| Crystal | Space group | System | Method | Remark | Result | measured |
|---|---|---|---|---|---|---|
| Os2TiSn | Fm-3m | - | r2SCAN+rVV10 | - | net magnetization 0.0 μ_B/atom | - |
| SnGe17As2 | I-4 | - | r2SCAN+rVV10 | - | volume per atom 23 Å^3/atom | - |
| Cs2GeAs2 | Ibam | - | HSE06 | - | computed bandgap 1.6 eV | - |
| Th3NiPt2 | Cmcm | - | r2SCAN | - | bulk modulus K 118 GPa | - |
| zircon LuVO4 | - | - | r2SCAN+rVV10 | - | computed bandgap 3.3 eV | band gap = 3.76 eV (optical absorption) |
| CaNb2Se4(1 0 0) surface | Pbcn | - | r2SCAN | - | specific surface energy 0.7 J/m2 | - |
| LiSbO3 | R3c | - | HSE06 | - | computed lowest direct bandgap 3.92 eV | - |
| Zr2GeSiSe2 | P-4m2 | - | r2SCAN | - | ΔEf -1.2 eV per atom | - |
| BaY2Hf4S12 | C2/m | - | r2SCAN+rVV10 | - | ΔEf -2.0 eV per atom | - |
| TlInSe2 | R-3m | - | r2SCAN+rVV10 | - | net magnetization 0.0 μ_B/atom | - |
| Cd7SnP16 | P1 | - | r2SCANh | - | computed bandgap 1.3 eV | - |
| ZnGa2SnN4 | Pmn2_1 | - | HSE06 | - | computed lowest direct bandgap 2.11 eV | - |
| La2Cu2Ge3 | Cmcm | (112) surface | r2SCAN | on (112), nearest to Ge and La | kinetic barrier to dissociation of surface-bound NH3 with the r2SCAN meta-GGA 1.03 eV; DFT-r2SCAN reaction barrier for NH3 dissociation starting from the free molecule and clean surface 0.15 eV; r2SCAN energy of NH3 fragments coadsorbed on neighboring sites -0.93 eV; r2SCAN TS energy for NH3 dissociation relative to the gas-phase molecule and clean surface 0.15 eV | - |
| Zn2SiO4-III | - | - | r2SCAN | - | theoretical density 4.27 g/cm^3; formation energy ΔEcp relative to the most competing phases 14 meV/atom; cohesive energy per atom 4.96 eV per atom | Zn2SiO4 (willemite, R-3): density = 4 g/cm³ |
| Be2SiS2Br4 | Fdd2 | substitutional Al impurity at the Si site | r2SCAN+rVV10, against HSE06's band edges | - | deepest defect level measured from the nearest band edge 1.59 eV; acceptor ionisation energy (EA − EV) 1.59 eV; classical energy barrier to non-radiative capture at the defect 1.59 eV; E_peak of the acceptor emission 2.31 eV | - |
| Ti3B2O | Cmmm | - | r2SCAN | - | volume per atom 10 Å^3/atom | - |